SrEu3Mg4 (space group P4/mmm)
functional: HSE06
bulk modulus B: 20 GPa

PbVO3 (space group P4/mmm)
functional: r²SCAN
bulk modulus B: 206 GPa

PdCuSn4 (space group P4/mmm)
functional: PET-OMAD-S (machine-learned potential)
bulk modulus B: 79 GPa

Sc4CdCu2Zn (space group R-3m)
functional: r²SCAN
bulk modulus B: 85 GPa

NbN (space group I4_1md)
functional: PBEsol
bulk modulus B: 339 GPa
measured: NbN (hexagonal epsilon-NbN, P63/mmc): bulk modulus 373.3 GPa (ceramic, 300 K, ultrasonic interferometry)

InGa2Al3As6 (space group P3m1), on the lattice of InGa2Al3P6
functional: PET-OMat-S (machine-learned potential)
bulk modulus B: 103 GPa

Cs2InCrCl6 (space group Fm-3m)
functional: PET-OMat-S (machine-learned potential)
remark: not the ground state
bulk modulus B: 19 GPa

Ti4CoCu3 (space group Pmm2)
functional: PET-OMat-S (machine-learned potential)
bulk modulus B: 130 GPa

Rh3Cu2 (space group R-3m)
functional: MACE-MPA-0 (machine-learned potential)
bulk modulus B: 198 GPa

Hf3Ru3GeSi2 (space group P-62m)
functional: PBEsol
bulk modulus B: 212 GPa

SrPtCuZn (space group R3m)
functional: r²SCAN
bulk modulus B: 65 GPa

VCo2Pb (space group Fm-3m)
functional: PET-OMat-S (machine-learned potential)
bulk modulus B: 143 GPa

In3Ag2Co2Sb3 (space group P3m1)
functional: PET-OMat-S (machine-learned potential)
bulk modulus B: 65 GPa

Mg2SnSiAs4 (space group I-42m)
functional: PET-MAD-S 1.6 (machine-learned potential)
bulk modulus B: 56 GPa

MnRh2SeO8 (space group P2/m)
functional: MACE-MPA-0 (machine-learned potential)
remark: doubtful
bulk modulus B: 137 GPa

Ta3W2 (space group I4/mmm)
functional: PBEsol
bulk modulus B: 247 GPa
measured: Ta0.6W0.4 (alloy, Im-3m): bulk modulus 237.9 GPa (298 K, ultrasonic pulse superposition)